Computed values

At the r2SCAN+U level, AgVO4 [C2/c] shows a bulk elastic modulus of 13 GPa. According to DFT (r2SCAN), HgZnTe2(102) [I-42d] has a surface energy per unit area of 0.2 J m-2. At the DFT (r2SCAN) level, CsLi2I3 [Cmcm] shows a magnetic moment of 0.0 μB per atom. At the DFT (r2SCAN) level, Cs2BeTi3O8 [Pc] shows a magnetic moment of 0.0 μB per atom. At the DFT (r2SCAN) level, Sc3HgC [Pm-3m] shows a ρ_calc of 6.26 g/cm^3, a formation energy ΔEcp relative to the most competing phases of -64 meV per atom, an E_coh of 4.70 eV atom⁻¹ and a DOS at the Fermi level of 0.79 per eV per atom. At the r2SCAN+rVV10 level, Zn2BeS3(22-1) [Cc] shows a surface energy per unit area of 0.9 J m-2. According to DFT (r2SCAN), x-Ca2SiO4 has a V/N of 14 Å^3/atom. When it is measured, the volume is 14.02 Å³/atom (298 K, diffraction). According to DFT (r2SCAN), C15 ScCo2 has a magnetic moment of 0.7 μB per atom. According to hybrid DFT (HSE06), MgFeRu3Os2Al2Si7 [P-1] has a calculated smallest direct gap of 0.92 eV and a calculated band gap with SOC of 0.83 eV. At the r2SCAN+rVV10 level, LiNdS2 [R-3m] (remark: 4f moments left out) shows a magnetic moment of 0.0 μB per atom. According to DFT (r2SCAN), CsTa10Nb4W12S4 [P4/mmm] has an average surface energy of the equilibrium crystal shape of 0.63 J m-2, a percentage of total facet area from the dominant form in the equilibrium morphology of 81 %, an equilibrium crystal shape (ECS) flatness of 8.16, a degree of elongation of the equilibrium particle shape of 1 and a sphericity of the Wulff shape of 0.48. According to DFT (r2SCAN), Lu3Mg2Ga2TaO12 [I41/a] has a magnetic moment of 0.0 μB per atom. At the DFT (r2SCAN) level, Dy5Lu3Os2Al2 [F-43m] shows a bulk elastic modulus of 72 GPa. According to r2SCAN+rVV10, SnTe [I4/m] has a V/N of 34 Å^3/atom. In the lab, SnTe (Fm-3m) shows a volume of 31.55 Å³/atom (diffraction). According to an estimate of Ce³⁺'s light (r2SCAN+U ΔSCF and a learned potential's force constants), Ca2Si5N8 [Pmn21] has an estimated Stokes shift of the Ce³⁺ emission of 0.37 eV and a predicted full width at half maximum of each of the two Ce³⁺ emission sub-bands at 300 K of 242 meV. According to DFT (r2SCAN), PdAl2O4H [P63/mmc] (remark: the magnetic order is undecided) has a magnetic moment of 0.0 μB per atom.